DFT results

| Formula | Space group | System | experiment | Theory | Remark | Result |
|---|---|---|---|---|---|---|
| tetragonal WC | P4/nmm, no. 129 | under biaxial strain of +1.5% in the (100) plane | - | r²SCAN | - | density of states N(E) averaged over approximately EF ± 0.2 eV 0.459 states/eV per atom; mean Fermi velocity ⟨vF⟩ 7.445 10⁵ m/s; strain energy Es 8.531 meV atom⁻¹; mean in-plane stress (negative in compression) 8.993 GPa |
| In4SiS4 | Cc | -1% uniaxial strain along [010] | - | GGA-PBEsol | - | mean atomic volume 24.3 Å3/atom |
| L21 UNi2In | - | under biaxial strain of +1.2% in the (001) plane | - | r²SCAN | - | mass per unit volume 11.63 g/cm³; average nearest-neighbor distance 2.794 angstrom; smallest first-neighbour distance of nickel 2.794 angstrom; longest Ni bond length in the first coordination shell 2.794 angstrom; ε⊥ (normal to the (001) plane) -0.998 % |
| orthorhombic GeAsSe | Pnna, no. 52 | under biaxial strain of +0.75% in the (001) plane | unstrained GeAsSe (Pnna): volume = 24.94 Å³/atom (diffraction) | PET-MAD-S 1.6+D3(BJ) (machine-learned potential) | - | mean atomic volume 25.9 Å3/atom |
| trigonal InAlPAs | P3m1, no. 156 | under uniaxial strain of -3% in the [1-100] direction | - | r²SCAN+D3(BJ) | - | effective mass of electrons 0.38 m₀ |
| monoclinic Ag5S2Cl | C2/m, no. 12 | - | - | r²SCAN | - | theoretical energy band gap 1.15 eV |
| orthorhombic TiZrNiSi3 | Amm2, no. 38 | - | - | r²SCAN | - | density of states N(E) averaged over approximately EF ± 0.2 eV 0.529 states/eV per atom |
| monoclinic C18H10Cl2As2 | P21/c, no. 14 | - | - | LDA | doubtful | direction-averaged hole mass mh (harmonic mean) 4.808 m₀ |
| M-Nb2O5 | - | under uniaxial strain of -1% in the [110] direction | - | r²SCAN | - | strain energy Es 1.303 meV atom⁻¹; uniaxial normal stress (compression negative) -2.987 GPa |
| rhombohedral In7P2As2Sb3 | R3m, no. 160 | - | - | MACE-MPA-0 (machine-learned potential) | - | E_f -0.15 eV atom⁻¹ |
| monoclinic MgCu2SiS2Se2 | C2, no. 5 | - | - | HSE12s | - | theoretical min. direct gap 2.756 eV; direction-averaged hole mass mh (harmonic mean) 0.576 m₀ |
| ScTi4Tl5 | P4/mmm | - | - | GGA-PBEsol | - | net magnetic moment μ 0.05 μB/atom |
| orthorhombic Ca2NiZn2 | Immm, no. 71 | - | - | PET-OMat-S (machine-learned potential) | - | mean atomic volume 21.6 Å3/atom |
| monoclinic PdPtB | P2/m, no. 10 | - | - | RPA@r²SCAN | - | ΔE relative to the Pmn21 configuration -8.383 meV atom⁻¹ |
| triclinic C8H6N2O2Se4 | P-1, no. 2 | under biaxial strain of +1.6% in the (100) plane | - | N12-SX | - | theoretical energy band gap 1.33 eV |
| NaCl-type HgSe | - | I4/mmm symmetry prior to optimization | HgSe (F-43m): volume = 28.07 Å³/atom (diffraction) | optB88-vdW | - | mean atomic volume 24.9 Å3/atom |
| TaRh | Pm-3m | - | - | WC | - | density of states N(E) averaged over approximately EF ± 0.2 eV 1.419 states/eV per atom; mean Fermi velocity ⟨vF⟩ 4.354 10⁵ m/s |
| Y2Ru2O7 | Fd-3m | -3% biaxial strain in the (001) plane | - | MACE-MPA-0 (machine-learned potential) | - | strain energy Es 20.89 meV atom⁻¹; mean in-plane stress (negative in compression) -9.283 GPa |
| monoclinic Zr2TaTe6 | C2/m, no. 12 | +3% [100]/[010] shear strain | - | LDA | - | density of states N(E) averaged over approximately EF ± 0.2 eV 0.481 states/eV per atom |
| monoclinic C6H4BCl3N2Se | C2/m, no. 12 | - | - | PET-OMAD-S+D3(BJ) (machine-learned potential) | - | frequency of the lowest Γ-point optical mode (negative values denote imaginary frequencies) 48.06 cm^-1 |
| orthorhombic CoTaMo4 | Cmmm, no. 65 | - | - | r²SCAN | - | mass per unit volume 11.17 g/cm³; average nearest-neighbor distance 2.696 angstrom; cell parameter a 4.466 angstrom; lattice constant b 9.360 angstrom; c 4.435 angstrom; mean bond length between the Co site and its 8 nearest neighbours 2.732 angstrom |
| orthorhombic MgFeO2 | Pmmm, no. 47 | - | - | GGA-PBEsol | - | E_f -1.83 eV atom⁻¹ |
| tetragonal Pb3SnSe2Te2 | P4/mmm, no. 123 | under uniaxial strain of -1.5% in the [110] direction | - | BLYP | - | strain energy Es 2.397 meV atom⁻¹; uniaxial normal stress (compression negative) -1.486 GPa |
| tetragonal Cu2InGaS4 | I-42m, no. 121 | under 1.5 GPa | - | HSE06 | - | theoretical energy band gap 1.56 eV |